DFT results

[PBE+D3(BJ)] cubic boron arsenide, (110) surface plane, 16.9 Å thick film: calculated min. direct gap = 1.538 eV; vs experiment: bulk BAs (zinc blende, F-43m): smallest direct gap 4.12 eV (300 K, spectroscopic ellipsometry)
[HSEsol] rutile hafnium oxide, (001) surface plane, 8.1 Å thick film: calculated min. direct gap = 4.680 eV; vs experiment: bulk HfO2 (monoclinic, P21/c): smallest direct gap 5.61 eV (powder, 300 K, diffuse reflectance)
[HSE06] In2SeS (space group P3m1, No. 156): calculated min. direct gap = 1.326 eV
[HSE06@PBE] zinc-blende gallium nitride (space group F-43m, No. 216), (110) surface plane, 14.6 Å thick film: calculated min. direct gap = 2.825 eV; vs experiment: bulk GaN (zinc-blende, F-43m): band gap 3.27 eV (approximate value)
[r2SCAN] ScGeBiTe4 (space group R3m, No. 160): calculated min. direct gap = 0.939 eV
[HSE06@PBE] Ta2O5 (space group Pmmn), (010) surface, 13.0 Å film: calculated min. direct gap = 3.914 eV; vs experiment: bulk Ta2O5 (Amm2): band gap 4.0 eV (powder, diffuse reflectance)
[PBE] Na3ClI2 (space group P-3m1, No. 164), (11-20) surface plane, 4.4 Å thick film: calculated min. direct gap = 3.649 eV
[HSE06] SnSiO4 (space group Cmmm, No. 65), (010) surface plane, 6.4 Å thick film: calculated min. direct gap = 3.311 eV
[PBE+D3(BJ)] α-quartz germanium dioxide (space group P3221, No. 154), (0001) surface plane, 5.7 Å thick film: calculated min. direct gap = 1.965 eV; vs experiment: bulk GeO2 (hexagonal, quartz type, P3121): band gap 6.6 eV
[HSE06@PBE] Sn3S2Se4 (space group Cm, No. 8), atomically thin sheet, 2-layer stack: calculated min. direct gap = 1.332 eV
[PBEsol] Cd3SSe2 (space group Imm2), (010) surface, 19.1 Å film: calculated min. direct gap = 1.023 eV
[HSE06@PBE] GeSi2 (space group Imma), (010) surface, 11.7 Å film, hydrogen-capped: calculated min. direct gap = 1.453 eV
[r2SCAN+D3(BJ)] Janus SnSSe (space group P3m1, No. 156), atomically thin sheet, 3-layer stack: calculated min. direct gap = 1.304 eV
[GLLB-SC] β-cristobalite silica (space group I-42d, No. 122): calculated min. direct gap = 10.09 eV; vs experiment: SiO2 (P42/mnm): optical gap 8.75 eV (single crystal, 290 K, optical absorption threshold)
[PBE0@PBE] BaSnF4 (barium tetrafluorostannate) (space group P4/nmm, No. 129), atomically thin sheet, 2-layer stack: calculated min. direct gap = 5.073 eV
[PBEsol] InGaAlAs3 (space group P3m1), (11-20) surface, 6.2 Å film: calculated min. direct gap = 0.574 eV